DFT results

## NbMoS2Se2 (space group No. 187), phosphorus incorporated on the selenium sublattice (PSe), substitution level 1/8
PBE+D3(BJ) results
cell length a: 3.269 Å
c lattice constant: 12.35 Å
doped-site bond distance d_avg, averaged over the 3 nearest neighbours: 2.425 Å
relative change in mean atomic volume: -0.602 %

## Cd3ZnS2Se2 (space group No. 8), (010) surface plane, film 4.1 angstroms in thickness
GGA-PBEsol results
mean nearest-neighbour (NN) spacing: 2.381 Å
slab thickness between the outermost nuclei: 2.670 Å
shortest nearest-neighbor distance: 2.258 Å

## InGaB6N4P4 (space group Cm)
PET-OMAD-S (machine-learned potential) results
remark: doubtful: the cell and its end members may not have kept one structure
E_mix (ref. GaB3N2P2 and InB3N2P2, both Cm): 15.23 meV/atom

## HfZr2TiO8 (space group No. 35), neutral titanium on the zirconium site (TiZr) (site 1 of 2), 24-atom simulation cell, with respect to the elemental phases
GGA-PBE results
formation energy E_f: 1.37 eV

## manganese phosphorus trisulfide (space group No. 12), germanium incorporated on the manganese sublattice (GeMn), substitution level 1/6
rev-vdW-DF2 results
substitutional energy: 0.84 eV

## NaCl-type strontium sulfide
r2SCAN+D3(BJ) results
cell volume per atom: 27.2 A^3/atom
measured: volume = 27.26 Å³/atom (diffraction)

## ZrPtSi2 (space group No. 31)
GGA-PBEsol results
DOS near E_F (about ±0.2 eV): 0.284 states/eV per atom

## zinc-blende tin carbide, nitrogen incorporated on the carbon sublattice (NC), 12.5% N-doped
r²SCAN results
cell length a: 5.059 Å
doped-site bond distance d_avg, averaged over the 4 nearest neighbours: 2.203 Å
relative change in mean atomic volume: 0.448 %